Computed values

Crystal	Space group	Case	Functional	Remark	Result	measured
BiSbI₄Cl₂	Cm	-	DFT-HSE06	-	calculated direct band gap 2.67 eV	-
Ta4Ir5Sb5	I-4	no spin	DFT-HSE06	-	calculated direct band gap 2.06 eV; ρ 13.07 g/cm3	-
layered perovskite Nd₂Ti₂O₇	-	-	DFT-HSE06	4f levels left out	calculated direct band gap 4.55 eV	-
K₂SnAs₂O₆	R3̄m	-	DFT-HSE06	-	calculated direct band gap 4.46 eV; ρ 4.35 g/cm3; energy relative to competing phases 13 meV/atom	-
Ba₂CdWO₆	I4/m	-	DFT-HSE06	-	calculated direct band gap 4.84 eV; ρ 7.61 g/cm3; energy relative to competing phases -29 meV/atom	-
ZnBeTe₂	P4̄m2	-	DFT-HSE06	-	calculated direct band gap 2.79 eV	-
Ir₃S₈	R3̄	-	DFT-r2SCAN	-	calculated direct band gap 0.27 eV	-
K₄TiSiS₆	Cm	-	DFT-r2SCAN	-	calculated direct band gap 2.25 eV	-
BiAl₂Te₂	P3̄m1	-	DFT-HSE06	-	calculated direct band gap 0.78 eV	-
V₂O₅	P4/n	-	PBE0	-	calculated direct band gap 3.17 eV; ρ 3.10 g/cm3	V2O5 (Pmmn): smallest direct gap = 2.3 eV (powder, diffuse reflectance); V2O5 (rhombic, Pmmn): density = 3.357 g/cm³ (291 K)
Sr2NF	I41/amd	-	DFT-HSE06	-	calculated direct band gap 2.10 eV	-
Cs₂LaLuS₄	P3̄m1	-	DFT-HSE06	-	calculated direct band gap 3.49 eV	-
K2Zr3O7	P21/m	-	DFT-HSE06	-	calculated direct band gap 5.99 eV	-
BiCl₃	Cmcm	-	DFT-HSE06	-	calculated direct band gap 3.88 eV	-
AgGaTeSe	Pna2₁	-	r2SCAN+rVV10	-	calculated direct band gap 0.92 eV	-
VRuAs	F4̄3m	-	DFT-HSE06	-	calculated direct band gap 1.93 eV	-
YIr	P213	no spin	DFT-r2SCAN	-	calculated direct band gap 0.22 eV	-
ordered Hg₀.₅Cd₀.₅O	C2/m	-	DFT-HSE06	-	calculated direct band gap 2.00 eV	-
Cs2S	Pnma	-	DFT-HSE06	-	calculated direct band gap 3.30 eV	-
KLiZnS₂	P3m1	-	DFT-r2SCAN	-	calculated direct band gap 2.32 eV	-
LiZnI7	P1	-	DFT-HSE06	-	calculated direct band gap 2.24 eV	-
RbCuSe	P4/nmm	-	r2SCAN+rVV10	-	calculated direct band gap 0.67 eV	-
Bi₂ZnPdO₆	C2/c	-	DFT-HSE06	-	calculated direct band gap 1.92 eV; calculated SOC-corrected band gap 1.73 eV	-
Na₂ZnS₂	Ibam	-	DFT-r2SCAN	-	calculated direct band gap 3.10 eV	-